Computed values

* C2MoSi [P3m1]: PET-MAD-S 1.6 (machine-learned potential) elastic constant C44 43.12 GPa, Poisson's ratio (Hill average) 0.330, longitudinal speed of sound in a polycrystal 7.774 km/s, transverse speed of sound in a polycrystal 3.918 km/s, elastic Debye temperature 579.4 K
* CoNi4Si10 [I4/m]: PET-OMat-S (machine-learned potential) elastic constant C44 58.61 GPa, Poisson's ratio (Hill average) 0.357, longitudinal speed of sound in a polycrystal 6.502 km/s, transverse speed of sound in a polycrystal 3.066 km/s, elastic Debye temperature 435.4 K
* AgKTe [P4/nmm]: PET-MAD-S 1.6+D3(BJ) (machine-learned potential) elastic constant C44 9.55 GPa
* TaNbP2 [P-6m2]: PET-OMAD-S (machine-learned potential) elastic constant C44 179.6 GPa
* Hg5Zn3SSe7 [R3m]: PET-OMat-S (machine-learned potential) elastic constant C44 16.73 GPa
* TaVCo6 [P-6m2]: SevenNet-l3i5 (machine-learned potential) elastic constant C44 59.30 GPa, Poisson's ratio (Hill average) 0.373, longitudinal speed of sound in a polycrystal 5.651 km/s, transverse speed of sound in a polycrystal 2.544 km/s, elastic Debye temperature 378.4 K
* Cd3SSeTe [P3m1], cell parameters taken from Hg3SSeTe: SevenNet-0 (machine-learned potential) elastic constant C44 10.60 GPa, Poisson's ratio (Hill average) 0.347, longitudinal speed of sound in a polycrystal 3.166 km/s, transverse speed of sound in a polycrystal 1.533 km/s, elastic Debye temperature 162.3 K
* bcc W: r²SCAN+rVV10 elastic constant C44 155.6 GPa, Poisson's ratio (Hill average) 0.286, longitudinal speed of sound in a polycrystal 5.309 km/s, transverse speed of sound in a polycrystal 2.908 km/s, elastic Debye temperature 383.9 K [expt.: C44 = 160.8 GPa (295 K, ultrasonic interferometry), Poisson's ratio = 0.28 (polycrystal, 295 K), longitudinal speed of sound = 5.2 km/s (298 K), transverse speed of sound = 2890 m/s (298 K, annealed), Debye temperature = 400 K (compiled low-temperature limit)]
* YInO3 [R32]: MACE-MPA-0+D3(BJ) (machine-learned potential) elastic constant C44 57.69 GPa, Poisson's ratio (Hill average) 0.334, longitudinal speed of sound in a polycrystal 6.111 km/s, transverse speed of sound in a polycrystal 3.049 km/s, elastic Debye temperature 423.0 K
* AlAsGaSb [P3m1], cell parameters taken from GaAlPSb: PET-OMat-S (machine-learned potential) elastic constant C44 24.57 GPa, Poisson's ratio (Hill average) 0.303, longitudinal speed of sound in a polycrystal 4.809 km/s, transverse speed of sound in a polycrystal 2.556 km/s, elastic Debye temperature 290.3 K
* O2V [P42/mnm], cell parameters taken from SnO2: PBE elastic constant C44 -26.09 GPa, largest spin moment on one atom 1.229 μB
* LiNbO3-type MgO3Ti: SevenNet-0 (machine-learned potential) elastic constant C44 54.47 GPa, Poisson's ratio (Hill average) 0.314, longitudinal speed of sound in a polycrystal 7.918 km/s, transverse speed of sound in a polycrystal 4.125 km/s, elastic Debye temperature 626.5 K [expt.: MgO3Ti (R-3): Debye temperature = 687 K (from elastic constants, from the density and sound velocities measured by Liebermann); MgO3Ti (ilmenite structure, R-3): longitudinal speed of sound = 8.38 km/s (polycrystal), transverse speed of sound = 4.49 km/s (polycrystal)]
* B5N3P2 [R3m]: PET-MAD-S 1.6 (machine-learned potential) elastic constant C44 196.1 GPa
* Ge2S3Se [P3m1]: MACE-MPA-0+D3(BJ) (machine-learned potential) (remark: doubtful: the cell is unstable against strain in DFT) elastic constant C44 5.85 GPa, Poisson's ratio (Hill average) 0.301
* Mg2S3SeZn2 [P3m1]: MACE-MPA-0 (machine-learned potential) elastic constant C44 20.51 GPa, Poisson's ratio (Hill average) 0.321, longitudinal speed of sound in a polycrystal 5.287 km/s, transverse speed of sound in a polycrystal 2.717 km/s, elastic Debye temperature 320.3 K
* Ni4In [P-6m2]: PET-OMat-S (machine-learned potential) elastic constant C44 57.88 GPa